Hf2Ba3K2O5ClF5 (space group P4mm) | r2SCAN+rVV10 | minimum splitting between the top two valence bands near the VBM 0.27 eV | minimum eigenvalue of the hole effective-mass tensor 1.22 m₀ | splitting between the spin-up and spin-down valence band maxima 0.00 eV | splitting between the top two valence bands at the VBM 0.27 eV
Nb8N9 (space group I-4m2) | DFT (r2SCAN) | crystallographic density Dx 7.96 g cm⁻³ | E_compound − E_competing phases 39 meV/atom | cohesive energy Ec 6.83 eV atom⁻¹ | density of states at the Fermi level 0.27 per eV per atom
Be2HgTe3 (100) surface (space group Pmn2_1) | r2SCAN+rVV10 | surface energy γ 0.37 J m⁻²
SnCuAgTe3 (100) surface (space group P2_1/m) | r2SCAN+rVV10 (remark: perhaps lowered by a distortion) | surface energy γ 0.43 J m⁻²
MgRe2N4 (space group P2) | DFT (r2SCAN) | average volume per atom 11.0 A^3/atom
PtRhGe (space group F-43m) | DFT (r2SCAN) | crystallographic density Dx 12.93 g cm⁻³ | E_compound − E_competing phases -59 meV/atom | cohesive energy Ec 5.51 eV atom⁻¹ | density of states at the Fermi level 0.35 per eV per atom
W3TiHf2 (11-21) surface (space group P6_3/mmc) | DFT (r2SCAN) | surface energy γ 2.87 J m⁻²
Nb3Si5As (13-1) surface (space group C2) | r2SCAN+rVV10 | surface energy γ 2.01 J m⁻²
MoAl3O6 (space group R32) | r2SCAN+U | formation enthalpy -3.00 eV atom⁻¹
LiCuF6 (space group R-3) | hybrid DFT (HSE06) | calculated bandgap energy 2.61 eV
ScTi3Sn7SbO16 (space group P1) | DFT (r2SCAN) | modulus of rigidity (G) 19 GPa | elastic modulus 51 GPa
Bi11Ni8Er11 (space group C2) | r2SCAN+rVV10 | average volume per atom 23.3 A^3/atom
Mn2Ti3SnO12 (space group Cmmm) | r2SCAN+U | surface V_O formation energy -1.34 eV
Al4RuCo3 (211) surface (space group Im-3m), spin polarization neglected | DFT (r2SCAN) | surface energy γ 2.93 J m⁻²
ditantalum nitride (Ta2N) (space group P-3m1), copper dissolved at low concentration | DFT (r2SCAN) | E_sol(Cu) 1.38 eV | dissolution energy of copper at saturation 1.66 eV | misfit volume of Cu -1.6 Å3 | ΔH_sol(saturation) − ΔH_sol(elemental reference) 0.27 eV
2H-niobium disulfide (0001) surface (space group P6_3/mmc) | DFT (r2SCAN) (remark: on (0001), next to S) | EFS(H2 dissociation, adjacent fragments, r²SCAN) 1.15 eV
SrAu2SnSe4 (space group I222) | r2SCAN, averaged at 300 K, over all directions | average hole effective mass 0.61 m₀
Ga3Mg3N5 (space group R-3m) | hybrid DFT (HSE06) | calculated smallest direct band-gap energy Eg,dir 1.33 eV | calculated SOC-corrected band gap 1.32 eV | crystallographic density Dx 4.49 g cm⁻³ | E_compound − E_competing phases 86 meV/atom
InSb2Se6 (20-21) surface (space group P-31m) | r2SCAN+rVV10 | work function φ 5.02 eV
LuRh2Pb (space group Fm-3m), (331) surface | DFT-PBEsol | surface energy γ 1.27 J m⁻²
Ba4La3H17 (space group R-3) | r2SCAN+rVV10 | crystallographic density Dx 4.38 g cm⁻³ | E_compound − E_competing phases 27 meV/atom | cohesive energy Ec 3.21 eV atom⁻¹
GeTa2V7S18 (space group P-3m1) | DFT (r2SCAN) (remark: the magnetic order is undecided) | magnetic moment 0.25 μB per atom
monoclinic Cu2SiS3 (010) surface, against: water | band alignment (HSE06, as a correction to r2SCAN+rVV10) | CBM energy above the H⁺/H₂ level at pH 7 (HSE06) 0.56 eV | OER driving force of photogenerated holes at pH 7 from HSE06 0.72 eV | minimum HSE06 band-edge margin of the lowest-energy surface for straddling the water redox potentials at neutral pH 0.56 eV
zinc antimony nitride (Zn2SbN3) (space group Cc), (010) surface plane | the study of adsorption in HSE06 (starting from r2SCAN+rVV10's structures) | HSE06-calculated sulfur adsorption energy ΔE_S -0.05 eV
Rh4Y5Ge10 (101) surface (space group P4/mbm) | DFT (r2SCAN) | surface energy γ 1.42 J m⁻²
alpha-NaAlO2 (space group R-3m) | DFT (r2SCAN) | crystallographic density Dx 3.62 g cm⁻³ | E_compound − E_competing phases 29 meV/atom | cohesive energy Ec 5.37 eV atom⁻¹; vs expt.: density = 3.61 g/cm³ (α-NaFeO2 type, high-pressure form, synthesised at 110 kbar and 900 C)
Li2NiO3 (space group Fddd) | r2SCAN+U | average volume per atom 7.8 A^3/atom
PrRu2B2 (space group Fddd), (111) surface | RPBE | adsorption energy of atomic hydrogen at the GGA-RPBE level -0.75 eV | adsorption energy of atomic nitrogen at the GGA-RPBE level -0.87 eV | RPBE adsorption energy of H relative to that of N 0.12 eV
VIn2KN4 (space group P3_121) | DFT (r2SCAN) | formation enthalpy -0.40 eV atom⁻¹
TaY2Ca2Rb5O10 (space group C2/m) | DFT (r2SCAN) | calculated smallest direct band-gap energy Eg,dir 4.09 eV
beta-silver telluride | r2SCAN+rVV10 | average volume per atom 23.2 A^3/atom; vs expt.: volume = 22.58 Å³/atom (295 K, diffraction)
ordered Rb0.25Na0.5Li0.25ScO2 (space group P6_3/mmc) | hybrid DFT (HSE06) | formation enthalpy -2.94 eV atom⁻¹